DFT results

ordered In0.25Sc0.25Al0.5N in P3m1 | evGW0@r²SCAN | calculated minimum direct band gap: 2.846 eV
CrRh3 in Pm-3m, -2% biaxial strain in the (001) plane | LDA | density of states within about 0.2 eV of the Fermi energy: 0.878 states/eV per atom | Fermi-surface average of vF: 4.966 10⁵ m/s | spin polarization near the Fermi level: 38.48 % | largest local spin magnetic moment μ_spin: 1.288 Bohr magnetons | E_MAE (easy axis > 0): 0.000 meV atom⁻¹ | MAE per unit volume (positive for easy-axis anisotropy): 0.002 MJ/m³
Ni5PbGe in P4/mmm, on the lattice of Pt5PbGe | HSEsol | C33: 51.87 GPa | C44: 25.06 GPa | Poisson's ratio (Hill): 0.168 | longitudinal sound velocity vl (polycrystalline): 2.782 km s⁻¹ | transverse sound velocity vt of the polycrystalline aggregate: 1.758 km s⁻¹ | ΘD (elastic): 227.1 K
NbCo2 in P63/mmc, -3% biaxial strain in the (10-10) plane | GGA-PBEsol | mean atomic volume: 11.8 A^3/atom [lab value: unstrained NbCo2 (Fd-3m): volume 12.95 Å³/atom (diffraction)]
AuPbSeF in P4/nmm, on the lattice of AgPbSeF | r²SCAN | harmonic average of the effective mass of holes over crystal directions: 0.451 mₑ | shear modulus (VRH average): 20.27 GPa | E_VRH: 55.15 GPa | C11: 103.7 GPa | C12: 51.00 GPa
ordered Si0.25Ge0.75 in P3m1, -1.5% biaxial strain in the (0001) plane | r²SCAN | out-of-plane strain normal to (0001): 0.473 %
Zr2Ti2Zn in Cmmm | HSE06 | calculated energy gap: 0.00 eV
BaNiGe3 in I4mm | MACE-MPA-0 (machine-learned potential) (remark: without LO-TO splitting) | highest phonon wavenumber at q = 0 (without LO–TO splitting): 194 cm^-1
ordered In0.875Ga0.125As0.625Sb0.375 in R3m | r²SCAN | mean atomic volume: 30.2 A^3/atom
ZnSc4As4S in R3m | WC (remark: doubtful: it includes the strain energy of another functional's geometry) | formation energy from the elements: -0.83 eV per atom
Ti5Ge3C in P63/mcm | GGA-PBEsol | density of states within about 0.4 eV of the Fermi energy: 0.599 states/eV per atom
LuScCu2O2Se2 in P4mm, -4.5% uniaxial strain along [110] | r²SCAN | CBM effective mass: 1.06 mₑ
Na2CdGeSe2Te2 in Fmm2 | OFR2 (remark: doubtful: it includes the strain energy of another functional's geometry) | formation energy from the elements: -0.57 eV per atom
Cr2PtB2 in Immm, on the lattice of Cr2NiB2 | vdW-DF-cx | calculated energy gap: 0.00 eV
Ga2SiSe in Fdd2 | MACE-MPA-0 (machine-learned potential) | mean atomic volume: 23.6 A^3/atom
TiMoTaO6 in P-31c, +3% uniaxial strain along [11-20], other dimensions held | HSE06 | calculated energy gap: 1.74 eV
Ca4AsSe2Cl in I4/mmm | SCAN+rVV10 | mean atomic volume: 25.8 A^3/atom
Ca2CdTe3 in Immm | GGA-PBEsol | frequency of the lowest Γ-point optical mode (negative values denote imaginary frequencies): -30.43 cm^-1
BaCo2Ge in P63/mmc, at 6 GPa | GGA-PBEsol | relative volume change: -8.645 %
Cr3Co in Pm-3n | LDA (remark: doubtful) | mean atomic volume: 10.5 A^3/atom
RuFe2ZnC in P4/mmm, +3.6% uniaxial strain along [001] | WC | mean atomic volume: 11.5 A^3/atom
TaS2 in R3m, at 6 GPa | r²SCAN+rVV10 | density of states within about 0.2 eV of the Fermi energy: 0.710 states/eV per atom | Fermi-surface average of vF: 2.946 10⁵ m/s
V2Co4PtGeSi4 in I4mm | r²SCAN | length of lattice vector a: 3.804 Å | lattice parameter c: 19.44 Å | mass density: 8.474 g/cm^3 | mean nearest-neighbor separation: 2.412 Å | minimum first-shell coordination distance d_min of Pt: 2.673 Å | longest Pt bond length in the first coordination shell: 2.741 Å
AlGeP in P3m1 | B1WC | absorption edge at α = 10 μm⁻¹: 2.900 eV | reflectance R at λ = 589 nm: 29.57 % | index of refraction at 589 nm: 3.368 | extinction coefficient k at 589 nm: 0.223 | index of refraction at 193 nm: 1.769 | extinction coefficient k at 193 nm: 3.071
ThCr2Si2-type BaRu2As2 | LDA (VWN) | calculated energy gap: 0.00 eV [lab value: band gap 0 eV (metallic, no gap)]
SiSn in I-4 | HSE06 | calculated minimum direct band gap: 1.464 eV
NbCu2CoAl2 in Pmma, +2% uniaxial strain along [010] | HSE06 | mean atomic volume: 13.1 A^3/atom
Mg3CrO6 in R3 | MS2 (remark: doubtful) | CBM effective mass: 2.91 mₑ
Pb2SnO4 in I4/mmm, at 3 GPa | AM05 | CBM effective mass: 0.40 mₑ
RaPbCl6 in R-3 | GGA-PBEsol | harmonic average of the effective mass of holes over crystal directions: 1.947 mₑ
CoNi7B4 in Cmm2 | r²SCAN | mass density: 8.318 g/cm^3 | mean nearest-neighbor separation: 2.109 Å | length of lattice vector a: 4.198 Å | lattice constant b: 6.998 Å | lattice parameter c: 6.973 Å | average distance from the Co site to its 15 nearest neighbors: 2.446 Å
K2Li2HfS4 in C2/m, on the lattice of K2Li2HfSe4 | AM05 (remark: doubtful) | harmonic average of the effective mass of holes over crystal directions: 0.761 mₑ